Computed values

1. Hf₂TiS₄Se₂ (space group C2/m), 2D slab, 1-layer-thick film: LDA (remark: doubtful: it includes the strain energy of another functional's geometry) heat of formation -1.52 eV per atom
2. Au8CuGe2 (space group C2/m): HSE06 (remark: doubtful: it includes the strain energy of another functional's geometry) heat of formation 0.07 eV per atom
3. Fe₁₃Co₂Ir (space group P4/mmm): PET-OMat-S (machine-learned potential) heat of formation -0.03 eV per atom
4. TaWAs₂ (space group Amm2): HSE06 (remark: doubtful: it includes the strain energy of another functional's geometry) heat of formation -0.22 eV per atom
5. TiPd₄Al₃ (space group R3̄m): WC (remark: doubtful: it includes the strain energy of another functional's geometry) heat of formation -0.82 eV per atom
6. Cu8Si (space group I4/mmm): r²SCAN heat of formation -0.03 eV per atom
7. nickel pyrovanadate (space group C2/m): PBEsol heat of formation -1.72 eV per atom
8. anti-rutile dititanium nitride: r²SCAN heat of formation -1.48 eV per atom [observed: formation enthalpy -397.4 kJ/mol (handbook value quoted as experimental)]